Calculated properties

When Hf1 Li3 Na1 S4 (P-43m) is calculated with DFT-PBEsol, the average electron effective mass is 1.03 m_e.
When Pb5 Sn1 Te6 (P-3m1) is calculated with PET-MAD-S 1.6 (machine-learned potential), the bulk modulus is 38 GPa.
When Sc1 Te1 (P-6m2) is calculated with DFT-PBEsol, the bulk resistivity at room temperature is 39.8 μΩ cm.
When Lu2ZnIn (P4/mmm) is calculated with r2SCAN+D3(BJ)-ATM, the V/N is 22.3 A^3/atom.
When chalcopyrite AgInS2 (-4.5% biaxial strain in the (001) plane) is calculated with B3PW91, the calculated smallest valence-to-conduction band gap at the same k-point is 1.721 eV. In experiments on unstrained AgInS2 (I-42d), the band gap is 1.86 eV (300 K, polarized electroreflectance).
We ran HISS on MnZnCl2 (C2/m) and found that its largest atomic spin magnetic moment is 4.645 μB.
When Al2 Nb1 Rh4 Ti1 (Pmm2) is calculated with DFT (LDA) (remark: doubtful: the average over energy may be far from the value at the Fermi level itself, and can even change the other way), the DOS near EF (about ±0.2 eV) is 0.748 states/eV per atom.
We ran PET-OMAD-S+D3(BJ) (machine-learned potential) on Al5 N6 Sc1 (P31m) and found that its lowest optical phonon frequency at Γ (imaginary shown as negative) is 218.5 cm⁻¹, its average κL at 300 K is 80.52 W/m-K, its phonon thermal conductivity perpendicular to the c-axis at 300 K is 76.20 W/m-K, its lattice thermal conductivity in the c direction at 300 K is 89.17 W/m-K and its orientation-averaged phonon thermal conductivity at 300 K for isotopically pure material is 80.58 W/m-K.
We ran TPSS on Ga1 In2 Zr1 (I4/mmm) (at 1 GPa) and found that its V/N is 20.3 A^3/atom.
We ran SevenNet-l3i5 (machine-learned potential) on Ir2 Pt1 Zn4 (Cmmm) and found that its V/N is 15.7 A^3/atom.
When As2 Ga5 N3 (R3m) (+1% biaxial strain in the (10-10) plane) is calculated with CHGNet 0.3.0 (machine-learned potential), the strain energy is 0.952 meV atom⁻¹ and the mean in-plane stress (negative in compression) is 0.865 GPa.
We ran DFT-HSE06 on Ag1 Au1 Sn1 (F-43m) and found that its calculated electronic band gap is 0.00 eV.